Simulation summary

At the r2SCAN level, Fe4PtPd3 (C2/m) (remark: doubtful: it includes the strain energy of another functional's geometry) shows a formation energy of -0.17 eV per atom.

According to MACE-MPA-0 (machine-learned potential), monoclinic NiCu9 (Cm, monoclinic) (remark: without LO-TO splitting) has an ω_max(Γ) of 243 cm^-1.

At the vdW-DF2 level, tetragonal Mn4N3 (I4/mmm, tetragonal) shows a calculated bandgap of 0.00 eV.

At the WC level, KSbTe2 (R3m) (on the lattice of RbSbTe2) shows a calculated direct gap Eg,dir of 1.203 eV.

At the r2SCAN+D3(BJ) level, orthorhombic C8O4S2 (Pca21, orthorhombic) shows a conduction-band effective mass of 3.87 mₑ.

According to r2SCAN+D3(BJ), orthorhombic CuGaSe2 (Ibam, orthorhombic) has a theoretical density of 5.605 g cm⁻³, an average nearest-neighbor distance of 2.466 Å, a unit-cell parameter a of 5.310 Å, a lattice parameter b of 11.09 Å, a unit-cell edge length c of 5.861 Å and an average distance from the Cu site to its 8 nearest neighbors of 2.650 Å. Experiment gives CuGaSe2 (chalcopyrite, I-42d) a density of 5.56 g/cm³.

At the PET-MAD-S 1.6 (machine-learned potential) level, tetragonal BaAu3Ge (I4mm, tetragonal) shows a formation energy of -0.58 eV per atom.

According to GFN1-xTB (tight binding), NbMoS4 (R3m) (at 3 GPa) has a volume of 16.0 A^3/atom.

At the r2SCAN level, monoclinic AgSn2InTe4 (P2/m, monoclinic) (-1.5% (100) biaxial strain) shows a distance from In to its farthest first-shell neighbor of 3.062 Å and a lattice strain Δd/d0 of the (100) planes of 1.785 %.

At the MGGAC level, tetragonal FePt3Ni12 (P4/mmm, tetragonal) shows a DOS within ~0.4 eV of EF of 0.923 states/eV per atom, a near-EF spin polarization of -68.06 % and a maximum local spin moment of 3.208 Bohr magnetons.

According to PBEsol+DMFT, tetragonal NbWPd8 (P4/m, tetragonal) has a largest long-lived d-shell local moment in the paramagnetic state of 0.138 Bohr magnetons, a largest instantaneous d-shell moment m_inst of 1.753 Bohr magnetons and a quasiparticle mass enhancement of 1.060.

At the rev-vdW-DF2 level, triclinic AlGa3TeSeS2 (P1, triclinic) (P1 site ordering, fraction of unlike pairs = 50%) (remark: doubtful: it relaxed to a cell whose proportions differ from the given one's by over 8%) shows a volume of 24.8 A^3/atom.

At the rVV10 level, monoclinic CH5NSe2 (Pc, monoclinic) (at 4 gigapascals) shows a volume of 11.9 A^3/atom.

According to B3PW91, monoclinic Mg2MnCl6 (C2/m, monoclinic) (alternating spin-up and spin-down (110) planes) has a calculated bandgap of 5.48 eV.

At the SevenNet-l3i5 (machine-learned potential) level, hexagonal NaMg5 (P6/mmm, hexagonal) shows a compression modulus of 25 GPa.

According to PBEsol, cubic Ca6Y2O (Fm-3m, cubic) (at the lattice parameters of Ca6Sc2O) has a DOS within ~0.2 eV of EF of 1.645 states/eV per atom.

At the HSE06+D3 level, rhombohedral C3H12InN (R3m, rhombohedral) shows a calculated bandgap of 5.98 eV.

According to rev-vdW-DF2, monoclinic InAlCl6 (C2, monoclinic) has a formation energy of -1.48 eV per atom.

According to SevenNet-l3i5 (machine-learned potential), monoclinic Ti7Mn2 (C2/m, monoclinic) (-1.6% (001) biaxial strain) has a volume of 15.0 A^3/atom.

According to r2SCAN+rVV10, Zr2Ir2Cu (C2/c) has a DOS within ~0.2 eV of EF of 0.794 states/eV per atom.

According to rVV10, C2H5N7O4 (P21/c) (at 1 GPa) has a lowest optical phonon frequency at Γ (imaginary shown as negative) of 45.98 cm^-1.

According to SG4, W5Ta (P4/mmm) (+1% biaxial strain in the (001) plane) has a calculated bandgap of 0.00 eV.

According to PET-MAD-S 1.6 (machine-learned potential), HfGa2F8 (C2/m) has a lowest optical phonon frequency at Γ (imaginary shown as negative) of 49.67 cm^-1.

At the LDA level, monoclinic HfTiSe4 (C2/m, monoclinic) shows a DOS within ~0.2 eV of EF of 0.230 states/eV per atom.

According to PET-OMat-S (machine-learned potential), cubic PdF2 (Pa-3, cubic) has a volume of 13.0 A^3/atom. Measurements on PdF2 (P42/mnm) find a volume of 13.64 Å³/atom (diffraction).

At the HSE06 level, Na2LaYTe4 (P2/m) shows a calculated bandgap of 1.96 eV.

At the HSE06 level, tetragonal Y6In3O2 (I4/mmm, tetragonal) (+0.8% (001) biaxial strain) shows a volume of 24.8 A^3/atom.

At the vdW-DF2 level, rhombohedral Hf2V3Mo2 (R-3m, rhombohedral) shows a DOS within ~0.2 eV of EF of 1.439 states/eV per atom.

At the HSE12 level, cubic Sc3GeN (Pm-3m, cubic) shows a volume of 16.3 A^3/atom.

At the r2SCAN+D3(BJ) level, monoclinic LuGaCl6 (C2, monoclinic) shows a median ħω of optical transitions of 9.508 eV.

At the r2SCAN level, tetragonal Co4AgIr (P4/mmm, tetragonal) shows a theoretical density of 11.67 g cm⁻³, an average nearest-neighbor distance of 2.511 Å, a unit-cell parameter a of 2.637 Å, a unit-cell edge length c of 10.97 Å and an average distance from the Ir site to its 12 nearest neighbors of 2.623 Å.

According to PET-OMat-S (machine-learned potential), hexagonal MoNi7 (P-6m2, hexagonal) has a lowest optical phonon frequency at Γ (imaginary shown as negative) of 124.7 cm^-1.